Sn3Ge5 in Pmm2; OFR2; electronic density of states near the Fermi level (within about 0.2 eV): 0.053 states/eV per atom
Pd9AlSn2 in P-3m1; DFT-LDA; electronic density of states near the Fermi level (within about 0.4 eV): 0.630 states/eV per atom
Bi$_{4}$Te$_{4}$SeS in P2/m, No. 10; HSE06+D3(BJ); calculated lowest direct bandgap: 0.440 eV
InLa$_{2}$ in I4/mmm, No. 139; DFT-LDA; mean atomic volume: 28 Å³ per atom
FrRb$_{2}$TaO$_{4}$ in I$\bar{4}$2m, No. 121; HISS; calculated lowest direct bandgap: 5.544 eV
KNaCu$_{2}$TeSe in C2/m, No. 12; DFT (PBEsol); transverse wave speed c$_{T}$ in a polycrystalline solid: 2.177 km/s; Debye characteristic temperature from elastic data: 251.1 K
YZrAl in P4/nmm; OFR2; calculated band-gap energy: 0.0 eV
HfSeTe in P3m1, No. 156, uniaxial strain ε = +3.6% along [11$\bar{2}$0]; DFT-LDA; electronic density of states near the Fermi level (within about 0.2 eV): 0.228 states/eV per atom
Mn$_{2}$Ge in P6$_{3}$/mmc, No. 194, (0001) plane strained biaxially by -0.5%; DFT-LDA; electronic density of states near the Fermi level (within about 0.2 eV): 1.041 states/eV per atom; near-E$_{F}$ spin polarization: -26.72 %; largest atomic spin magnetic moment: 2.559 Bohr magnetons
SnPbGe$_{2}$Si$_{2}$ in P$\bar{1}$, No. 2; DFT-LDA (remark: doubtful: it includes the strain energy of another functional's geometry); formation energy per atom: 0.2 eV/atom
ZnYSn$_{2}$ in P4/mmm, No. 123; MACE-MPA-0 (machine-learned potential); elastic constant C$_{44}$: 30.12 GPa; Poisson's ratio from the Hill-averaged bulk and shear moduli: 0.302; longitudinal sound velocity v$_{l}$ (polycrystalline): 3.720 km/s; transverse wave speed c$_{T}$ in a polycrystalline solid: 1.983 km/s; Debye characteristic temperature from elastic data: 230.6 K
Sc$_{2}$Se$_{2}$Te in Immm, No. 71; CAM-B3LYP; calculated lowest direct bandgap: 4.785 eV
HfFeNiSi2 in I-4m2; r²SCAN+rVV10; formation energy per atom: -0.6 eV/atom
GeO$_{2}$ (germanium oxide) in Pa$\bar{3}$, No. 205; DFT-LDA; mean atomic volume: 8 Å³ per atom [observed: GeO2 (P42/mnm): volume 9.21 Å³/atom (diffraction)]
half-Heusler LiInGe in F$\bar{4}$3m, No. 216; PET-OMAD-S (machine-learned potential); mean atomic volume: 21 Å³ per atom
In$_{3}$Al$_{4}$P$_{4}$As$_{3}$ in R3m, No. 160, under 4 GPa pressure; MS1; mean atomic volume: 23 Å³ per atom
Mn$_{2}$CoAl in F$\bar{4}$3m, No. 216, uniaxial strain ε = -1% along [001]; HLE17; magnetic moment: 2.1 μ_B/atom [observed: unstrained Mn2CoAl (inverse Heusler, F-43m): saturation moment per atom 0.5 μB]
Ti3Mo3Ge2Si in P-62m, +2% uniaxial strain along [0001], other dimensions held; r2SCAN meta-GGA; electronic density of states near the Fermi level (within about 0.2 eV): 0.823 states/eV per atom; ΔE vs. the undeformed cell: 5.205 meV atom⁻¹; tension-positive uniaxial stress: 5.153 GPa
MoNi in Pmma, No. 51, [001], [100] shear strain component = +2.25%; MVS; electronic density of states near the Fermi level (within about 0.2 eV): 0.870 states/eV per atom; mean magnitude of the group velocity on the Fermi surface: 3.338 10⁵ m/s
Cd$_{4}$S$_{2}$SeTe in P3m1, No. 156; r2SCAN meta-GGA; orientationally averaged effective hole mass (harmonic average): 0.282 m_0
ordered AlP$_{0.8}$Sb$_{0.2}$ in Imm2, No. 44; DFT (PBEsol); lowest zone-center optical phonon frequency (negative if imaginary): 65.06 1/cm; mean κ$_{lat}$ (T = 300 K): 24.48 W/m-K; directionally averaged lattice thermal conductivity at 300 K without isotope scattering: 24.67 W/m-K
Ti$_{2}$AlSiGe in Imm2, No. 44, lattice fixed to that of Hf$_{2}$AlSiGe; DFT (PBEsol); lowest zone-center optical phonon frequency (negative if imaginary): 90.76 1/cm
Sb2S2Se in R-3m, -0.75% biaxial strain in the (0001) plane; r²SCAN+rVV10 (remark: doubtful); ΔE vs. the undeformed cell: 1.068 meV atom⁻¹
InAu$_{2}$Sb in Pmmm, No. 47; HSE06 hybrid DFT; mean magnitude of the group velocity on the Fermi surface: 12.78 10⁵ m/s
ordered Si$_{0.5}$Ge$_{0.5}$ in P$\bar{6}$m2, No. 187, [0001], [11$\bar{2}$0] shear strain component = +1.2%; DFT (PBEsol); calculated lowest direct bandgap: 0.570 eV
In$_{2}$AlNAs$_{2}$ in I$\bar{4}$m2, No. 119; PET-OMat-S (machine-learned potential); mean atomic volume: 23 Å³ per atom
Y6CrIn2N3 in C2/m; PBEsol+SOC; calculated band-gap energy: 0.0 eV
SrIn2O4 in C2; DFT (PBEsol) (remark: without LO-TO splitting); highest Γ-point phonon frequency: 596 1/cm
In3Al3P5Sb in Cm; PET-OMat-S (machine-learned potential); Debye characteristic temperature from elastic data: 329.8 K
RhAg$_{4}$ in I4/m, No. 87, uniaxial strain ε = +2.4% along [001]; PET-OMat-S (machine-learned potential); ΔE vs. the undeformed cell: 1.882 meV atom⁻¹; tension-positive uniaxial stress: 1.589 GPa
HfZrSi2As2 in P4mm, on the lattice of HfZrGe2As2; r2SCAN meta-GGA (remark: doubtful); electronic density of states near the Fermi level (within about 0.2 eV): 0.331 states/eV per atom
Ca$_{4}$Sn$_{2}$SeS$_{7}$ in Pm, No. 6; DFT-LDA; mean atomic volume: 22 Å³ per atom